Calculated properties

Formula & Symmetry & System & expt. & Method & Remark & Volume [Å3/atom] \\
\hline
Ti$_{4}$CrNbSi$_{2}$C$_{8}$ & Pm & - & - & PET-OMat-S (machine-learned potential) & - & 12.3 \\
cobalt germanide (Co$_{2}$Ge) & Pnma & -0.8% uniaxial deformation along [010] & - & DFT-PBEsol & - & 11.1 \\
In$_{3}$PAs$_{2}$ & P$\bar{3}$m1 & - & - & rMS-RPBEl & - & 22.4 \\
Mo$_{2}$W$_{2}$P$_{5}$As$_{3}$ & Cm & pressure: 3 GPa & - & DFT-r2SCAN & - & 15.4 \\
Co2Pt & P-3m1 & -1% biaxial strain in the (0001) plane & - & MEAM (force field) & - & 12.6 \\
GeSi$_{5}$ & C222 & (001) plane strained biaxially by -1.5% & - & rSCAN & - & 20.1 \\
Ni$_{2}$AgRu$_{4}$ intermetallic & Imm2 & - & - & DFT-PBEsol & - & 13.0 \\
FeCo2Al3 & I4/mmm & - & - & EAM (force field) & - & 13.1 \\
magnesium iridium copper oxide (Mg$_{2}$IrCuO$_{6}$) & R3 & - & - & PET-OMat-S (machine-learned potential) & - & 10.6 \\
SrAg$_{4}$ intermetallic & I4/mmm & (100) plane strained biaxially by +1.6% & - & vdW-DF3-opt2 & - & 22.9 \\
yttrium indium sulfide (YInS$_{3}$) & Cmc2$_{1}$ & - & - & PET-OMAD-S+D3(BJ) (machine-learned potential) & - & 24.2 \\
Xe & Fm$\bar{3}$m & - & - & rVV10 & - & 54.4 \\
Sb$_{3}$Al$_{5}$PAs$_{7}$ & Pm & - & - & DFT-PBEsol & - & 24.7 \\
nickel platinum telluride (NiPt$_{3}$Te$_{4}$) & Fmmm & - & - & DFT-PBEsol & - & 25.2 \\
BaCaSr2Zn2Bi4 & Cm & +3% biaxial strain in the (001) plane & - & DFT-r2SCAN & - & 35.0 \\
B2 IrAl & Pm-3m & - & - & DFT (LDA) & - & 13.1 \\
Li$_{2}$BaGeS$_{4}$ & I$\bar{4}$ & - & - & DFT-PBEsol & - & 25.2 \\
alpha-CF$_{4}$ & C2/c & pressure: 1 GPa & CF4 (C2/c) at ambient pressure: volume = 13.32 Å³/atom (diffraction) & rev-vdW-DF2 & - & 11.5 \\
ZnBaGe$_{2}$O$_{6}$ & R$\bar{3}$ & - & - & DFT-HSE06 & - & 14.1 \\
Ni2Ag2In5Bi & P3m1 & +1.5% biaxial strain in the (0001) plane & - & r²SCAN+rVV10 & - & 20.9 \\
InAlAg$_{2}$S$_{2}$Te$_{2}$ & C2 & - & - & DFT-r2SCAN & - & 27.3 \\
barium iron tantalum oxide (Ba$_{2}$FeTaO$_{6}$) & P4/mmm & (001) plane strained biaxially by -0.8% & - & DFT-r2SCAN & not the ground state & 13.4 \\
Ni$_{3}$Pt$_{3}$GeSi$_{2}$ & I$\bar{4}$m2 & pressure: 4 GPa & - & DFT-r2SCAN & - & 14.1 \\
Sc$_{4}$AsTe$_{4}$ & C2/m & - & - & DFT (LDA) & - & 24.7 \\